Crystal, Symmetry, Method, Result, experiment
Na2S3Zn2, "P21/c, monoclinic", HSE06 hybrid DFT, calculated smallest direct gap 3.20 eV; crystal density 2.99 g/cm³; energy above the lowest-energy combination of other phases 43 meV per atom, "Na2S3Zn2 (C2/c): band gap 3.6 eV (powder, diffuse reflectance)"
CdCu2Se2SnTe2, "C2, monoclinic", HSE06 hybrid DFT, calculated smallest direct gap 0.70 eV; calculated fundamental gap including spin–orbit effects 0.55 eV, -
double perovskite Ca2MnO6Re, -, HSE06 hybrid DFT, calculated smallest direct gap 1.45 eV, -
tungsten difluoride dioxide, "Pmc21, orthorhombic", HSE06 hybrid DFT, calculated smallest direct gap 4.82 eV, -